{"formula": "MgZnSe2", "sg": "R-3m", "xc": "PBE", "remark": "doubtful: the cell is unstable against strain in DFT", "elastic modulus C11 [GPa]": 105.0, "elastic modulus C12 [GPa]": 55.03, "elastic modulus C13 [GPa]": 37.01, "elastic modulus C33 [GPa]": 122.4, "elastic modulus C44 [GPa]": 13.70, "arithmetic mean of the Voigt and Reuss shear moduli [GPa]": 15.68}
{"formula": "Ga5PAs4", "sg": "Cm", "xc": "PET-OMat-S+D3(BJ) (machine-learned potential)", "remark": "without LO-TO splitting", "highest optical phonon frequency at Γ [1/cm]": 351}
{"formula": "Mn2CoNi", "sg": "P4/mmm", "xc": "MEAM (force field)", "remark": "doubtful: it relaxed to a cell whose proportions differ from the given one's by over 8%", "volume [Å3/atom]": 11.5}
{"formula": "La2BiScO6", "sg": "P4/mmm", "xc": "PBE", "remark": "doubtful: it includes the strain energy of another functional's geometry", "formation energy from the elements [eV/atom]": -2.43}
{"formula": "VSe2", "sg": "P-3m1", "lab value": "a = 3.355, c = 6.108 Å (1T trigonal, powder x-ray diffraction)", "xc": "PBE+D3(BJ)", "unit cell dimension a [Å]": 3.293, "c-axis length [Å]": 5.992, "density ρ [g/cm3]": 6.165, "average nearest-neighbour interatomic distance [Å]": 2.468, "minimum first-shell coordination distance d_min of Se [Å]": 2.468, "longest Se–neighbour distance in the first coordination sphere [Å]": 2.468}
{"formula": "CdHgS2", "sg": "P-4m2", "case": "-2.25% biaxial strain in the (001) plane", "xc": "r²SCAN", "volume [Å3/atom]": 25.5}
{"formula": "cuprite Cu2O", "case": "+2.4% biaxial strain in the (001) plane, other dimensions held", "lab value": "unstrained Cu2O (cuprite, Pn-3m): electron mass 0.99 m_e (polaron mass, uncorrected)", "xc": "LDA", "electron effective mass m* [m0]": 0.93}
{"formula": "In6Cr2PtO8", "sg": "R-3m", "xc": "r²SCAN", "largest atomic spin magnetic moment [μ_B]": 2.830}
{"formula": "RbGeI3", "sg": "P2_1/m", "xc": "PBE", "hole effective mass m_h* harmonically averaged over directions [m0]": 1.003}
{"formula": "V3ReS4Se4", "sg": "P-6m2", "xc": "PBE+D3(BJ)", "DOS within ~0.4 eV of E_F [states/eV per atom]": 0.540, "electron spin polarization in an energy window around E_F [%]": -4.49, "largest atomic spin magnetic moment [μ_B]": 0.811}
{"formula": "Ru4Mo3", "sg": "R-3m", "xc": "PET-OMat-S (machine-learned potential)", "remark": "without LO-TO splitting", "highest optical phonon frequency at Γ [1/cm]": 220}
{"formula": "BiSbSe3", "case": "sheet, +1.5% biaxial strain in its plane", "xc": "r2SCAN+D4", "remark": "doubtful", "EA [eV]": 5.21}
{"formula": "LaScCu2O4", "sg": "C2/m", "xc": "PBE", "volume [Å3/atom]": 15.7}
{"formula": "RbLiMn3O6", "sg": "C2", "xc": "PBE+U", "hole effective mass m_h* harmonically averaged over directions [m0]": 2.083, "largest atomic spin magnetic moment [μ_B]": 3.808}
{"formula": "w-BN", "sg": "P63mc", "case": "+0.8% biaxial strain in the (11-20) plane", "xc": "PBE", "electron effective mass m* [m0]": 0.42}
{"formula": "Ga2PSb", "sg": "P-4m2", "xc": "HSEsol", "calculated bandgap [eV]": 0.65}
{"formula": "Cu2InAlO4", "sg": "P-3m1", "case": "+1.6% biaxial strain in the (0001) plane", "xc": "RPBE", "electron effective mass m* [m0]": 0.52}
{"formula": "B3 AlAs", "case": "-4.5% biaxial strain in the (110) plane", "lab value": "unstrained AlAs (zinc blende, F-43m): highest zone-centre phonon 363 cm⁻¹ (Raman)", "xc": "PBE", "remark": "without LO-TO splitting", "highest optical phonon frequency at Γ [1/cm]": 376}
{"formula": "ZrHfSi2", "sg": "Pmmm", "case": "on the lattice of ZrTaSi2", "xc": "PBEsol", "average nearest-neighbour interatomic distance [Å]": 2.652, "average Hf-site bond length (12 nearest neighbors) [Å]": 2.882}
{"formula": "Pt2Ni2GeSi3", "sg": "Pm", "case": "-0.8% biaxial strain in the (001) plane", "xc": "PBE", "DOS within ~0.2 eV of E_F [states/eV per atom]": 0.330}
{"formula": "Ta3Nb2C5", "sg": "C2/m", "xc": "PET-OMat-S (machine-learned potential)", "lowest Γ-point phonon frequency excluding acoustic modes (imaginary reported as negative) [1/cm]": 101.5}
{"formula": "TiVGeSi3", "sg": "C2", "case": "+1.6% uniaxial strain along [001]", "xc": "PBE", "unit cell dimension a [Å]": 4.764, "b lattice parameter [Å]": 8.221, "c-axis length [Å]": 4.958, "density ρ [g/cm3]": 5.032, "average nearest-neighbour interatomic distance [Å]": 2.545, "minimum first-shell coordination distance d_min of Ti [Å]": 2.555}
{"formula": "elpasolite Cs2LiLaCl6", "sg": "Fm-3m", "xc": "r²SCAN", "lowest Γ-point phonon frequency excluding acoustic modes (imaginary reported as negative) [1/cm]": 27.04}
{"formula": "BaMnSb2", "sg": "I4/mmm", "case": "-2.4% biaxial strain in the (100) plane", "lab value": "unstrained BaMnSb2 (I4/mmm): volume 31.22 Å³/atom (diffraction)", "xc": "CHGNet 0.3.0 (machine-learned potential)", "volume [Å3/atom]": 29.9}
{"formula": "eulytite (Bi4Si3O12)", "case": "+1.6% uniaxial strain along [001]", "lab value": "unstrained Bi4Si3O12 (eulytite, I-43d): density 6.6 g/cm³ (298 K)", "xc": "PBEsol", "density ρ [g/cm3]": 6.730, "average nearest-neighbour interatomic distance [Å]": 1.757, "minimum first-shell coordination distance d_min of Bi [Å]": 2.186, "longest Bi–neighbour distance in the first coordination sphere [Å]": 2.201, "average lateral strain [%]": -0.242}
{"formula": "Ta2O5", "sg": "Pbam", "xc": "PBEsol", "hole effective mass m_h* harmonically averaged over directions [m0]": 4.907}
{"formula": "Co3Pd", "sg": "C2/m", "case": "no spin", "xc": "LDA (VWN)", "calculated bandgap [eV]": 0.00}
{"formula": "Ru7Rh", "sg": "Amm2", "xc": "r²SCAN", "volume [Å3/atom]": 13.6}
{"formula": "InGaP2", "sg": "P3m1", "xc": "PBEsol", "formation energy from the elements [eV/atom]": -0.26}
{"formula": "Bi2NClI2", "sg": "P-4m2", "xc": "PBEsol", "formation energy from the elements [eV/atom]": 0.27}
{"formula": "tetragonal BiOCl", "xc": "PBEsol", "electron effective mass m* [m0]": 0.35}
{"formula": "CrFe4Co10Ga5", "sg": "R-3m", "xc": "PBE", "volume [Å3/atom]": 11.7}